monoclinic Mo1 P3 Ta1 W1 (Cm, No. 8) was studied in DFT (PBE), where its lattice parameter along the a axis equals 8.621 angstrom, its unit cell dimension b equals 3.267 angstrom, its cell parameter along the c axis equals 6.533 angstrom, its calculated density equals 10.19 g/cm³, its average nearest-neighbor distance equals 2.469 angstrom and its interaxial angle β in the conventional cell equals 101.4 deg.

orthorhombic rubidium tetrafluoroborate (Cmcm, No. 63) was studied in r2SCAN meta-GGA (remark: without LO-TO splitting), where its highest Γ-point phonon frequency equals 1085 cm-1.

Within MACE-MPA-0 (machine-learned potential), beta-dimolybdenum nitride (under uniaxial strain of +0.75% in the [100] direction) is found to have a strain energy of 0.971 meV/atom and a uniaxial normal stress (compression negative) of 3.358 GPa.

In3Al3AsSb5 (Pmm2) (+2% biaxial strain in the (001) plane) was studied in HSE06@PBE, where its computed minimum direct band gap equals 0.876 eV.

Within DFT (PBEsol), rhombohedral Al4 As2 N1 P1 (R3m, No. 160) (remark: without LO-TO splitting) is found to have a highest Γ-point phonon frequency of 676 cm-1.

Within DFT-LDA, cubic Co1 Ge1 (Pm-3m, No. 221) (AFM, alternating (001) planes) is found to have a magnetization M of 0.00 μ_B/atom.

Within PBE+D3(BJ), trigonal Se8 Ta1 Ti3 (P-3m1, No. 164) (+3.6% biaxial strain parallel to (0001)) is found to have a density of states N(E) averaged over approximately EF ± 0.4 eV of 0.406 states/eV per atom, a strain energy of 22.83 meV/atom and an average in-plane stress (tensile positive) of 4.782 GPa.

Within r2SCAN meta-GGA, cubic Ge1 Pt1 Zr1 (F-43m, No. 216) is found to have a cell volume per atom of 19.5 Å3/atom. Experiment gives Ge1 Pt1 Zr1 (Pnma) a volume of 16.91 Å³/atom (295 K, diffraction).

LiC (Immm) (+1% biaxial strain in the (010) plane) was studied in DFT (PBEsol), where its longest C–X distance (X = first-shell neighbor) equals 1.259 angstrom and its strain along the (010) plane normal equals -0.138 %.

monoclinic Ge1 N8 Si2 Sn3 (Pm, No. 6) (-0.75% biaxial strain parallel to (100)) was studied in DFT (PBEsol), where its electron band mass equals 0.25 m_0.

Within MACE-MPA-0 (machine-learned potential), Ba2La2MnO6 (I4/mmm) (-0.5% uniaxial strain along [110]) is found to have a strain energy of 0.147 meV/atom and a uniaxial normal stress (compression negative) of -0.526 GPa.

Within SevenNet-l3i5 (machine-learned potential), Ba3AlNbO7 (I4mm) is found to have a lowest zone-center optical phonon frequency (negative if imaginary) of -33.47 cm-1.

Within DFT (PBE), rhombohedral Al2 La1 Lu1 O6 (R32, No. 155) is found to have a formation enthalpy of -3.26 eV per atom.

Within PBE+U, orthorhombic chromium(II) orthosilicate (Fddd, No. 70) (under uniaxial strain of +3% in the [001] direction) is found to have a magnetization M of 0.00 μ_B/atom.

trigonal Ag1 Au1 Br1 Cl1 (P3m1, No. 156) was studied in PET-OMat-S (machine-learned potential), where its formation enthalpy equals -0.28 eV per atom.

Within DFT (PBEsol), hexagonal In1 O3 Sc1 (P6_3/mmc, No. 194) is found to have a lattice parameter along the a axis of 3.479 angstrom, a cell parameter along the c axis of 12.22 angstrom, a calculated density of 5.388 g/cm³, an average nearest-neighbor distance of 2.103 angstrom, a minimum distance from O to its nearest neighbors of 2.009 angstrom and a longest O–X distance (X = first-shell neighbor) of 2.204 angstrom.